Simulation summary

With PBEsol, we obtain for CaPdIn<sub>5</sub> (space group P4/mmm) a DOS near E<sub>F</sub> (about ±0.2 eV) of 0.365 states/eV per atom, a Hill-averaged shear modulus G<sub>H</sub> of 27.45 GPa, an isotropic Young's modulus in the Voigt–Reuss–Hill (VRH) scheme of 71.29 GPa, a C<sub>11</sub> of 106.5 GPa, a C<sub>12</sub> of 30.61 GPa and a C<sub>13</sub> of 39.99 GPa. With PBEsol, we obtain for Y<sub>2</sub>N (space group R-3m) a DOS near E<sub>F</sub> (about ±0.2 eV) of 1.063 states/eV per atom. Calculations on CaZrGeO5 (space group C2/c) (+1.6% biaxial strain in the (001) plane, other dimensions held) with DD-RSH-CAM yield a calculated lowest direct band-gap energy E<sub>dir</sub> of 7.293 eV. With PBEsol, we obtain for ordered K<sub>0.5</sub>Na<sub>0.5</sub>MgAs (space group P4mm) (remark: doubtful) an average ε<sub>∞</sub> of 7.882 and a long-wavelength index of refraction (isotropic average) of 2.807. With PBEsol, we obtain for Rh<sub>3</sub>Hg<sub>2</sub>Sb (space group P-3m1) (remark: doubtful: the cell is unstable against strain in DFT) a C<sub>11</sub> of 232.9 GPa, a C<sub>12</sub> of 163.5 GPa, a C<sub>13</sub> of 130.2 GPa, a C<sub>33</sub> of 255.9 GPa and a C<sub>44</sub> of 6.75 GPa. Calculations on TaVTi4Ga2 (space group I4/mmm) with SevenNet-l3i5 (machine-learned potential) (remark: doubtful: it relaxed to a cell whose proportions differ from the given one's by over 8%) yield an average volume per atom of 16.1 Å³ per atom. With LDA, we obtain for BaHBrCl (space group Pm) (1 GPa) an average volume per atom of 24.1 Å³ per atom. With r2SCAN+SOC, we obtain for Rh2Al2Sn (space group P-3m1) (on the lattice of Rh2In2Sn) a calculated E<sub>g</sub> of 0.00 eV. With r2SCAN+rVV10, we obtain for Mo<sub>2</sub>PdTe<sub>3</sub>Se<sub>3</sub> (space group R3) a net spin moment of 0.44 μB per atom. With TM, we obtain for LaFeGa<sub>5</sub> (space group P4/mmm) (remark: not the ground state; doubtful) a formation enthalpy of -0.38 eV per atom. With HSE06, we obtain for LiCa2AsO (space group P4/mmm) (on the lattice of LiCa2PO) a calculated lowest direct band-gap energy E<sub>dir</sub> of 0.980 eV. Calculations on Ba<sub>2</sub>GdTaO<sub>6</sub> (space group Fm-3m) with PBEsol yield a crystal density of 7.736 g/cc, a mean nearest-neighbour distance of 2.218 Å, a cell length a of 8.475 Å and an average Gd-site bond length (6 nearest neighbors) of 2.247 Å. With r2SCAN+SOC, we obtain for V<sub>2</sub>GeC (space group P6<sub>3</sub>/mmc) a DOS near E<sub>F</sub> (about ±0.2 eV) of 0.609 states/eV per atom. Calculations on Nb<sub>6</sub>MoZn (space group I4/mmm) with r2SCAN yield an average volume per atom of 17.3 Å³ per atom. With MACE-MPA-0 (machine-learned potential), we obtain for Ir2InAl (space group P4/mmm) a bulk modulus B<sub>0</sub> of 221 GPa. Calculations on Mn2AuGe (space group P4/mmm) with HSE03 yield a lowest Γ-point phonon frequency excluding acoustic modes (imaginary reported as negative) of 56.46 cm^-1. With PBEsol, we obtain for Sc<sub>3</sub>Bi<sub>2</sub>AgSe<sub>8</sub> (space group R3m) a Θ<sub>D</sub> (elastic) of 161.9 K. With r2SCAN-L, we obtain for Hf3Zn2In (space group P4/mmm) an average volume per atom of 19.0 Å³ per atom. With PET-OMAD-S (machine-learned potential), we obtain for La3Au3SbP2H3 (space group R3) a formation enthalpy of -0.83 eV per atom. Calculations on Pb2Hg4Se3S3 (space group P1) (+3% biaxial strain in the (001) plane) with DD-r2SCANH yield a calculated lowest direct band-gap energy E<sub>dir</sub> of 2.238 eV. With PBEsol, we obtain for NiAs-type VS (remark: without LO-TO splitting) a maximum zone-center phonon frequency (no LO-TO splitting) of 410 cm^-1. Calculations on TiN (space group F-43m) with PET-OMAD-S (machine-learned potential) yield an average volume per atom of 11.8 Å³ per atom. Experimentally, TiN (Fm-3m) has a volume of 9.49 Å³/atom (diffraction). With MACE-MPA-0 (machine-learned potential), we obtain for VTiSi<sub>2</sub>C<sub>4</sub> (space group P3m1) (remark: without LO-TO splitting) a maximum zone-center phonon frequency (no LO-TO splitting) of 731 cm^-1. Calculations on Pd<sub>5</sub>Sn<sub>7</sub> (space group I4mm) (uniaxial strain ε = -3% along [100]) with PET-OMat-S (machine-learned potential) (remark: without LO-TO splitting) yield a maximum zone-center phonon frequency (no LO-TO splitting) of 192 cm^-1.